Q: What does r2SCAN meta-GGA give for HfNTi [No. 65]?
A: The E_form is -1.44 eV atom⁻¹.

Q: What does GGA-PBE give for Ni₃RuSi₈ [No. 221]?
A: The E_form is -0.37 eV atom⁻¹.

Q: What does DFT-LDA give for GePdTi [No. 189] (remark: doubtful: it includes the strain energy of another functional's geometry)?
A: The E_form is -0.76 eV atom⁻¹.

Task: estimate the r2SCAN+D3(BJ) result for a two-dimensional crystal of 4Hb-Se₂Ta [No. 194] (1 layer).
Answer: E_form -0.81 eV atom⁻¹

Task: estimate the GGA-PBE result for O₆SnSr₂Ti [No. 87] (remark: doubtful: it includes the strain energy of another functional's geometry).
Answer: E_form -2.65 eV atom⁻¹

Q: What does GGA-PBE give for ordered Ga₀.₅Al₀.₅ [No. 8] (remark: doubtful: it includes the strain energy of another functional's geometry)?
A: The E_form is 0.05 eV atom⁻¹.

Q: What does SevenNet-0+D3(BJ) (machine-learned potential) give for a sheet of SbVC2 [R3m] (1 layer)?
A: The E_form is 0.85 eV atom⁻¹.

Task: estimate the PET-OMat-S (machine-learned potential) result for AgLi₃ [No. 225].
Answer: E_form -0.17 eV atom⁻¹

Task: estimate the rev-vdW-DF2 result for a two-dimensional crystal of FeMnTe₂ [No. 115] (1 layer).
Answer: E_form 0.04 eV atom⁻¹

Q: What does GGA-PBEsol give for ZrSiC2 [R3m]?
A: The E_form is 0.03 eV atom⁻¹.

Q: What does PET-OMat-S (machine-learned potential) give for PtLiAgH2 [C2/c]?
A: The E_form is -0.21 eV atom⁻¹.

Q: What does PET-OMat-S (machine-learned potential) give for a two-dimensional crystal of NiTe [No. 166] (1 layer) (remark: doubtful: it includes the strain energy of another functional's geometry)?
A: The E_form is -0.15 eV atom⁻¹.

Q: What does PET-OMat-S (machine-learned potential) give for In2GaAlSe3S3 [P1]?
A: The E_form is -0.56 eV atom⁻¹.

Q: What does r2SCAN meta-GGA give for a two-dimensional crystal of S₂W [No. 194] (1 layer) (remark: doubtful: it includes the strain energy of another functional's geometry)?
A: The E_form is -0.93 eV atom⁻¹.

Q: What does DFT-LDA give for cubic BiRb₃?
A: The E_form is -0.41 eV atom⁻¹.

Q: What does SevenNet-0+D3(BJ) (machine-learned potential) give for HfSnO4 [Cmmm]?
A: The E_form is -2.71 eV atom⁻¹.

Task: estimate the GGA-PBE result for CNa [No. 142].
Answer: E_form 0.16 eV atom⁻¹
As measured, it has a formation enthalpy of 4.1 kcal/mol for Na2C2, or 0.0444 eV/atom.

Q: What does GGA-PBEsol give for Co₃NiRh [No. 44]?
A: The E_form is 0.05 eV atom⁻¹.

Task: estimate the PW91 result for Hf₂N₆Ti₃Zr [No. 10] (remark: doubtful: it includes the strain energy of another functional's geometry).
Answer: E_form -1.96 eV atom⁻¹

Q: What does GGA-PBE give for C₄Cs₄CuIr [No. 164] (remark: doubtful: it includes the strain energy of another functional's geometry)?
A: The E_form is 0.13 eV atom⁻¹.

Task: estimate the r2SCAN meta-GGA result for ordered TiNiSn₀.₅Si₀.₅ [No. 31] (remark: doubtful: it includes the strain energy of another functional's geometry).
Answer: E_form -0.58 eV atom⁻¹

Task: estimate the r2SCAN meta-GGA result for S₂Ti [No. 164] (remark: doubtful: it includes the strain energy of another functional's geometry).
Answer: E_form -1.50 eV atom⁻¹
In the lab, it shows a formation enthalpy of -407 kJ/mol (powder, thermochemical tables of Kubaschewski et al.).

Q: What does GGA-PBE give for MoO₁₂ReW₂ [No. 99]?
A: The E_form is -1.94 eV atom⁻¹.

Q: What does GGA-PBEsol give for VW2Si6 [Immm]?
A: The E_form is -0.47 eV atom⁻¹.

Q: What does DFT-LDA give for ordered Al₀.₅Ga₀.₅P₀.₅As₀.₅ [No. 6]?
A: The E_form is -0.47 eV atom⁻¹.

Task: estimate the GGA-PBEsol result for AgBi₂NaP₄Se₁₂ [No. 1] (remark: doubtful: it includes the strain energy of another functional's geometry).
Answer: E_form -0.23 eV atom⁻¹

Task: estimate the GGA-PBE result for GdIn₃O₁₂Sc₄ [No. 156].
Answer: E_form -2.62 eV atom⁻¹

Q: What does optB88-vdW give for ordered Ta₀.₅Nb₀.₅Fe₂Al [No. 166] (remark: doubtful: it includes the strain energy of another functional's geometry)?
A: The E_form is -0.42 eV atom⁻¹.

Task: estimate the DFT-LDA result for ordered W₀.₂₅Mo₀.₇₅O₃ [No. 38].
Answer: E_form -2.30 eV atom⁻¹

Task: estimate the GGA-PBEsol result for ordered In₀.₅Ga₁.₅O₃ [No. 8].
Answer: E_form -1.87 eV atom⁻¹

Task: estimate the GGA-PBE result for SiZr₂ [No. 140] (remark: doubtful: it includes the strain energy of another functional's geometry).
Answer: E_form -0.78 eV atom⁻¹
In the lab, it shows a formation enthalpy of -208.5 kJ/mol (tetragonal).

Task: estimate the GGA-PBE result for ordered Si₀.₅Ge₀.₅C [No. 123].
Answer: E_form 0.92 eV atom⁻¹